Simulation summary

formula & space group & system & observed & functional & remark & top optical phonon [cm-1] \\
\hline
YTaO4 & P-4m2 & at 2.5 GPa & YTaO4 (C2/c) at ambient pressure: highest zone-centre phonon 825 cm⁻¹ (powder, Raman at room temperature) & SevenNet-0 (machine-learned potential) & without LO-TO splitting & 685 \\
Ta4Cu & I4/m & - & - & DFT (PBEsol) & without LO-TO splitting & 180 \\